r2SCAN gives MnZn12 (space group Im-3) (on the lattice of MnAl12) a net moment of 0.28 μB/atom.
r2SCAN gives FePd4Ni4 (space group I4/mmm) (+3% biaxial strain in the (110) plane) a net moment of 0.84 μB/atom.
HSE12s gives MnGe (space group P213, cubic) (-1.5% uniaxial strain along [001]) a net moment of 1.54 μB/atom. As measured, unstrained MnGe (cubic B20 (FeSi type), P213) has a saturation moment per atom of 1 μB (ceramic, high-field magnetisation).
PBEsol gives CdAsP (space group C2, monoclinic) (at 0.5 GPa) a density of states within about 0.2 eV of the Fermi level of 0.310 states/eV per atom.
r2SCAN predicts that Zn4AlGaO7 (space group P63/mmc, hexagonal) (+3% biaxial strain in the (0001) plane) has a mean electron mass of 0.24 m_e.
r2SCAN predicts that Ba3Sr3Pb2SbGe3 (space group C2) (+1% biaxial strain in the (010) plane) has a volume of 35.3 Å³/atom.
SevenNet-l3i5 (machine-learned potential) gives SrAu2GeO4 (space group I222, orthorhombic) a volume of 17.6 Å³/atom.
r²SCAN+D3(BJ) gives COSe (space group R3m, rhombohedral) (+4.5% biaxial strain in the (10-10) plane) (remark: doubtful) a mean electron mass of 1.67 m_e.
r2SCAN gives Zr2FeIr2CoAl2 (space group P-4m2) a net moment of 0.12 μB/atom.
PET-MAD-S 1.6 (machine-learned potential) predicts that Ti7Sb (space group I4/mmm, tetragonal) has a bulk modulus of 100 GPa.
r2SCAN gives ScPd2Ga7 (space group I4/mmm, tetragonal) an energy of formation of -0.50 eV/atom.
PET-MAD-S 1.6 (machine-learned potential) gives HfTiIn4Al6 (space group I-42m, tetragonal) an elastic constant C44 of 38.76 GPa, a Poisson's ratio (Hill average) of 0.252, a longitudinal speed of sound in a polycrystal of 4.867 km/s, a transverse speed of sound in a polycrystal of 2.803 km/s and an elastic Debye temperature of 343.9 K.
r²SCAN+D3(BJ) predicts that C20H16Br2 (space group P-1, triclinic) (at 1.5 GPa) has a mean electron mass of 1.31 m_e.
r2SCAN gives Mo5Ru3Ni2 (space group Cm, monoclinic) (at 5 GPa) a density of states within about 0.2 eV of the Fermi level of 0.882 states/eV per atom.
non-SCC DFTB+LJ (tight binding) predicts that C8H10N2 (space group P21/c, monoclinic) (remark: doubtful) has a hole mass (harmonic mean over directions) of 6.343 m_e.
SevenNet-0 (machine-learned potential) gives NbPtNi2Al4 (space group R3m, rhombohedral) an elastic constant C44 of 34.21 GPa, a Poisson's ratio (Hill average) of 0.408, a longitudinal speed of sound in a polycrystal of 5.349 km/s, a transverse speed of sound in a polycrystal of 2.108 km/s and an elastic Debye temperature of 295.7 K.
HSE06 gives MnFe8Ni3 (space group Pmmm, orthorhombic) (on the lattice of MnFe8Pd3) a net moment of 2.66 μB/atom.
r2SCAN gives V9O17 (space group P-1) (+0.75% biaxial strain in the (001) plane) a volume of 10.0 Å³/atom. As measured, unstrained V9O17 (P-1) has a volume of 9.96 Å³/atom (diffraction).
PBEsol predicts that Ge2Si (space group P-62m, hexagonal) has a density of states within about 0.2 eV of the Fermi level of 0.447 states/eV per atom.
r²SCAN+rVV10 predicts that CsK2Ag3C6 (space group C2/m, monoclinic) has a hole mass (harmonic mean over directions) of 1.026 m_e.
GW (G₀W₀@r²SCAN) predicts that PbSnS2 (space group Amm2, orthorhombic) (+2% biaxial strain in the (001) plane) (remark: doubtful: the k-points may have missed a band edge, or a crossing of bands) has a calculated smallest direct gap of 1.550 eV.
r2SCAN predicts that Cs2GeCl5Br (space group I4mm) (-1.5% uniaxial strain along [001]) has a calculated band gap of 2.18 eV.
MACE-MPA-0+D3(BJ) (machine-learned potential) predicts that C12H10Cl2CdN2O4 (space group P-1) (remark: doubtful: it relaxed to a cell whose proportions differ from the given one's by over 8%) has an energy of formation of -0.51 eV/atom.
sX-LDA predicts that LiZn2AlSe4 (space group I-4) (on the lattice of LiCd2AlSe4) has a mean electron mass of 0.18 m_e.